{"compound": "Mn3Co3Ga2", "space_group": "Pmmm", "method": "r²SCAN", "shear modulus [GPa]": 57.6, "Young's modulus [GPa]": 146, "Poisson ratio": 0.26, "density [g/cm³]": 7.82, "hydrostatic bulk modulus [GPa]": 99.4, "universal anisotropy index": 5.7}
{"compound": "monoclinic C8H10O8P2U", "space_group": "P2_1/c", "method": "r²SCAN+rVV10", "shear modulus [GPa]": 14.1, "Young's modulus [GPa]": 34.4, "Poisson ratio": 0.22, "density [g/cm³]": 2.87, "hydrostatic bulk modulus [GPa]": 16.0, "universal anisotropy index": 2.7}
{"compound": "cubic perovskite lead metagermanate", "method": "r²SCAN", "shear modulus [GPa]": 120, "Young's modulus [GPa]": 298, "Poisson ratio": 0.24, "density [g/cm³]": 9.61, "hydrostatic bulk modulus [GPa]": 193, "universal anisotropy index": 0.55, "lab value": "bulk modulus = 196 GPa (powder, Birch-Murnaghan fit to diamond-anvil-cell P-V data); PbGeO3 (phase not stated): density = 6.54 g/cm³ (single crystal)"}
{"compound": "triclinic PbBi6O4(PO4)4", "space_group": "P-1", "method": "r²SCAN", "shear modulus [GPa]": 37.4, "Young's modulus [GPa]": 94.6, "Poisson ratio": 0.26, "density [g/cm³]": 7.38, "hydrostatic bulk modulus [GPa]": 66.3, "universal anisotropy index": 0.89}
{"compound": "tetragonal Ca2CoCu3Ge4", "space_group": "P-4m2", "method": "r²SCAN", "shear modulus [GPa]": 40.8, "Young's modulus [GPa]": 105, "Poisson ratio": 0.29, "density [g/cm³]": 6.02, "hydrostatic bulk modulus [GPa]": 84.8, "universal anisotropy index": 0.09}
{"compound": "hexagonal LaPd4Ga6", "space_group": "P-6m2", "method": "r²SCAN", "shear modulus [GPa]": 35.0, "Young's modulus [GPa]": 95.5, "Poisson ratio": 0.37, "density [g/cm³]": 8.60, "hydrostatic bulk modulus [GPa]": 119, "universal anisotropy index": 0.09}
{"compound": "cubic BaZn", "space_group": "Pm-3m", "method": "r²SCAN", "shear modulus [GPa]": 15.7, "Young's modulus [GPa]": 38.4, "Poisson ratio": 0.22, "density [g/cm³]": 4.96, "hydrostatic bulk modulus [GPa]": 23.0, "universal anisotropy index": 0.12}
{"compound": "hexagonal close-packed rhenium", "method": "r²SCAN", "shear modulus [GPa]": 182, "Young's modulus [GPa]": 472, "Poisson ratio": 0.30, "density [g/cm³]": 21, "hydrostatic bulk modulus [GPa]": 388, "universal anisotropy index": 0.13, "lab value": "shear modulus = 178 GPa (hexagonal), Young's modulus = 465.82 GPa (polycrystal, 293 K, sintered, annealed), Poisson's ratio = 0.26 (hcp), density = 21.04 g/cm³ (hexagonal close-packed), bulk modulus = 372 GPa (300 K)"}
{"compound": "tetragonal Sr6AgZn", "space_group": "I4/mmm", "method": "r²SCAN", "shear modulus [GPa]": 10.8, "Young's modulus [GPa]": 27.0, "Poisson ratio": 0.24, "density [g/cm³]": 3.45, "hydrostatic bulk modulus [GPa]": 17.6, "universal anisotropy index": 0.46}
{"compound": "Ca2Pt2Ga3Ge", "space_group": "Cm", "method": "r²SCAN", "shear modulus [GPa]": 41.4, "Young's modulus [GPa]": 105, "Poisson ratio": 0.27, "density [g/cm³]": 8.28, "hydrostatic bulk modulus [GPa]": 69.6, "universal anisotropy index": 1.1}
{"compound": "ScZr2NiCu2Ga3", "space_group": "Amm2", "method": "r²SCAN", "shear modulus [GPa]": 47.3, "Young's modulus [GPa]": 127, "Poisson ratio": 0.34, "density [g/cm³]": 7.20, "hydrostatic bulk modulus [GPa]": 131, "universal anisotropy index": 7.0}
{"compound": "orthorhombic C4H14F5N2Sc", "space_group": "Ibam", "method": "r²SCAN+rVV10", "shear modulus [GPa]": 14.2, "Young's modulus [GPa]": 37.4, "Poisson ratio": 0.32, "density [g/cm³]": 1.81, "hydrostatic bulk modulus [GPa]": 30.3, "universal anisotropy index": 1.6}
{"compound": "tetragonal CaYCu4Si4", "space_group": "P4/mmm", "method": "r²SCAN", "shear modulus [GPa]": 71.1, "Young's modulus [GPa]": 176, "Poisson ratio": 0.24, "density [g/cm³]": 5.21, "hydrostatic bulk modulus [GPa]": 113, "universal anisotropy index": 0.13}
{"compound": "tetragonal La4ZrP5", "space_group": "I4", "method": "r²SCAN+rVV10", "shear modulus [GPa]": 51.7, "Young's modulus [GPa]": 128, "Poisson ratio": 0.24, "density [g/cm³]": 5.23, "hydrostatic bulk modulus [GPa]": 81.6, "universal anisotropy index": 0.70}
{"compound": "tetragonal Ba3ScZn4", "space_group": "P4/mmm", "method": "r²SCAN", "shear modulus [GPa]": 18.7, "Young's modulus [GPa]": 46.8, "Poisson ratio": 0.25, "density [g/cm³]": 5.16, "hydrostatic bulk modulus [GPa]": 30.7, "universal anisotropy index": 0.44}
{"compound": "monoclinic CrV2Se6", "space_group": "C2/m", "method": "r²SCAN+rVV10", "shear modulus [GPa]": 19.8, "Young's modulus [GPa]": 50.5, "Poisson ratio": 0.28, "density [g/cm³]": 5.56, "hydrostatic bulk modulus [GPa]": 32.8, "universal anisotropy index": 3.5}